DFT results

crystal	space group	system	method	remark	result	expt.
Cd3Zn2S5	Cm	Cd-site In (site 2 of 3), 1 out of 9	r2SCAN+D3(BJ)	-	ΔE_sub 1.09 eV	-
Li4Si2Se5S	Cm	-	DFT (PBEsol)	-	hole eff. mass (directional harmonic avg.) 1.031 mₑ; Voigt–Reuss–Hill shear modulus 12.40 GPa; Hill-averaged Young's modulus 33.06 GPa; highest zone-center phonon frequency of the computed cell 469.0 1/cm; excess enthalpy over a mechanical mixture of Cmc21 Li2SiS3 and Cmc21 Li2SiSe3 5.043 meV atom⁻¹; ν (Hill average) 0.333	-
Ti4GaC2Se	P-6m2	-	PET-MAD-S 1.6 (machine-learned potential)	-	atomic volume 13.6 Å^3/atom	-
wolframite-type nickel(II) molybdate	-	Mo-site Re, 1 out of 4	r2SCAN+rVV10	not the ground state	net μ_spin per cell 7 Bohr magnetons; largest atomic spin magnetic moment 1.622 Bohr magnetons	-
Al5P2As3	C2	(100) surface, film 17.7 angstroms in thickness	hybrid DFT (HSE06)	-	electron affinity (EA) 4.42 eV	-
β′-MoO3	P21/c	Hf substituting for Mo (site 2 of 2), 1 in 8	HSE12	doubtful	calculated max. energy gap near EF 2.452 eV	undoped MoO3 (Pnma): band gap = 2.9 eV (direct)
BiAl3O6	C2	-	DFT (LDA)	doubtful: it includes the strain energy of another functional's geometry	ΔHf -2.72 eV/atom	-
TaWO4	Pmn21	(100) surface, 5.5 Å film	DFT (r2SCAN)	-	electron affinity (EA) 3.80 eV	-
Mg2CdHgSe4	I-42m	-	SG4	-	calculated max. energy gap near EF 1.011 eV; calculated occupied-unoccupied gap 1.011 eV	-
Y2Ni2Sn	Immm	(010) surface, film 8.3 angstroms in thickness	HSE12	doubtful: it includes the strain energy of another functional's geometry	surface energy σ 1.31 J/m^2	-
Be12Mo	I4/mmm	neutral Be vacancy (10-fold site), 52-atom supercell, Mo-rich conditions	DFT (r2SCAN)	-	ΔEf 1.61 eV	-
rock salt burnt lime	Fm-3m	Ca-site Sc, Sc doping level: 12.5%	hybrid DFT (HSE06)	-	calculated max. energy gap near EF 4.747 eV; calculated occupied-unoccupied gap 0.000 eV	undoped CaO (NaCl type, Fm-3m): band gap = 7.0 eV (approximate value)
Ti6NO2	P-31m	(11-20) surface, film 7.7 angstroms in thickness	r2SCAN+D3(BJ)	-	surface energy σ 3.24 J/m^2	-
Pt2Cu5Ge	Pbam	Pt-site Ag, 1 out of 8	r2SCAN+SOC	-	ΔE_sub 1.24 eV	-
MgY3Ir2	P4/mmm	(110) surface, film 9.8 angstroms in thickness	DFT (PBEsol)	-	work function φ 3.48 eV	-
Sn2Ge13Si	Cm	neutral Ge interstitial, 32-atom cell, from the pure elements	AM05	doubtful: it includes the strain energy of another functional's geometry	ΔEf 2.86 eV	-
W2CrS4Se2	P3m1	neutral S vacancy (site 3 of 4), supercell of 36 atoms	PBEsol+DMFT	-	largest lasting magnetic moment of any d shell in the paramagnetic regime 0.116 Bohr magnetons; maximum equal-time d-shell moment 2.060 Bohr magnetons	-
LaPd3In2	P63/mmc	-	BEEF-vdW	-	average DOS within approximately ±0.4 eV of the Fermi level 0.537 states/eV per atom	-
lead hafnium oxide (PbHfO3)	C2/m	(110) surface, film 14.9 angstroms in thickness	DFT (r2SCAN)	-	surface energy σ 0.62 J/m^2	-
Sn3Ge7	Imm2	neutral Ge vacancy (site 3 of 7), supercell of 30 atoms	DFT (r2SCAN)	-	average DOS within approximately ±0.4 eV of the Fermi level 0.218 states/eV per atom	-
ZnIn2GeO6	C2/m	neutral Ge-on-In antisite, 40-atom cell	DFT (r2SCAN)	-	mean radial shift ⟨Δr⟩ of the defect's first neighbours (negative if inward) -0.238 Å; maximum displacement of a host atom from its unrelaxed position 0.493 Å	-
BaAg2GeS4	I222	(001) surface, film 11.9 angstroms in thickness	HLE17	-	ionization potential 6.53 eV	-
La2Ni2Ga	C2/c	(010) surface, film 8.2 angstroms in thickness	EV93	-	average DOS within approximately ±0.2 eV of the Fermi level 0.816 states/eV per atom	-
Ba2YAuO6	Fm-3m	N substituting for O, 1 in 24	hybrid DFT (HSE06)	doubtful: the run may have ended in a false, metastable or unconverged electronic or spin state	calculated max. energy gap near EF 1.685 eV; calculated occupied-unoccupied gap 0.000 eV	-
In5GaP2Sb4	Cm	neutral interstitial Cu, supercell of 24 atoms	vdW-DF3-opt2	-	average DOS within approximately ±0.4 eV of the Fermi level 0.155 states/eV per atom	-
Sb2Se2Te	R-3m	-	HSE06+D3(BJ)	-	calculated max. energy gap near EF 0.509 eV; calculated occupied-unoccupied gap 0.509 eV	-
La3Si2N3O4	I-4m2	-	DFT (r2SCAN)	-	calculated max. energy gap near EF 1.439 eV; calculated occupied-unoccupied gap 1.439 eV	-
AgCu4Al3	P3m1	-	DFT (PBEsol)	-	atomic volume 13.7 Å^3/atom	-
lithium azide (LiN3)	R-3m	-	DFT (PBEsol)	-	calculated max. energy gap near EF 3.593 eV; calculated occupied-unoccupied gap 3.593 eV	-
Bi2Se2Te	Immm	(100) surface, film 8.5 angstroms in thickness	hybrid DFT (HSE06)	-	calculated Eg 1.61 eV	bulk Bi2Se2Te (alloy, R-3m): band gap = 0.25 eV (ARPES at 10-80 K)
Hg4Zn4SeSTe6	P1	-	DFT (PBEsol)	-	mean bond length at the Se site for 4-fold coordination 2.627 Å	-
MgZrIrCo	F-43m	Co-site Ni, 1 out of 8	HSEsol	-	average DOS within approximately ±0.4 eV of the Fermi level 0.350 states/eV per atom; spin polarization near the Fermi level -1.14 %; largest atomic spin magnetic moment 1.556 Bohr magnetons	-